GGA-PBEsol predicts that TaNbC2 in P-6 (+0.8% biaxial strain in the (0001) plane) (remark: doubtful: the cells may differ in a second way, such as a distortion that only some of them made, so their differences needn't come from the stated change) has a volume of 12 Å3/atom.
Stillinger-Weber (force field) gives Zn$_5$Hg$_2$S$_6$Se in No. 160 ((0001) plane strained biaxially by -0.75%) a volume of 21 Å3/atom.
MACE-MPA-0+D3(BJ) (machine-learned potential) gives Al$_4$TeSe$_2$S in No. 156 a volume of 25 Å3/atom.
GGA-PBEsol gives ordered AlAs$_{0.25}$Sb$_{0.75}$ in No. 65 a volume of 21 Å3/atom.
LAK predicts that Rh has a volume of 15 Å3/atom. When it is measured, the volume is 13.75 Å³/atom (diffraction).
GFN1-xTB (tight binding) gives the tin titanium oxide SnTi$_3$O$_8$ in No. 65 a volume of 9 Å3/atom.
GGA-PBEsol gives AgTe$_2$Se in No. 139 a volume of 25 Å3/atom.
SevenNet-0 (machine-learned potential) gives the gallium aluminum arsenide Ga$_5$AlAs$_6$ in No. 8 a volume of 24 Å3/atom.